DFT results

BiSbTe2Se (R-3m) | HSE06 | calculated band gap 0.4 eV
RaZrS3 (Cmc2_1) | HSE06 | calculated band gap 0.8 eV
Mg2AlO2(BO3) (P2/m) | HSE06 | calculated band gap 7.2 eV
NaBiS2 (I4_1/amd) | HSE06 with spin-orbit coupling | calculated band gap 0.2 eV [measured: NaBiS2 (alloy, Fm-3m): band gap 1.4 eV (nanostructure, optical absorption)]
Na5Co2S5 (I4mm) | r2SCAN | calculated band gap 0.0 eV
RbH2SI (Pmma) | HSE06 | calculated band gap 4.8 eV
TiO2 (C2/m) | r²SCANh | calculated band gap 4.2 eV [measured: TiO2 (phase not stated): band gap 3.0 eV (bulk)]
Al3B2P5O20 (C2) | DD-r²SCANH | calculated band gap 11.0 eV
Pb2GaBr6Cl (P1) | DD-RSH-CAM with spin-orbit coupling | calculated band gap 4.0 eV
RbLiSc2S4 (R-3m) | HSE06 | calculated band gap 2.6 eV
Y2MnRuO7 (Imma) | r²SCAN+U | calculated band gap 0.0 eV
UB2N (R-3m) | r2SCAN | calculated band gap 0.0 eV
RaCaGe (Pnma) | HSE06 | calculated band gap 0.7 eV
SrCaS2 (P4/mmm) | HSE06 | calculated band gap 3.4 eV
CaBr2 (I4_1/amd) | HSE06 | calculated band gap 5.9 eV
Rb2LiIrBr6 (P-3m1) | HSEsol | calculated band gap 3.0 eV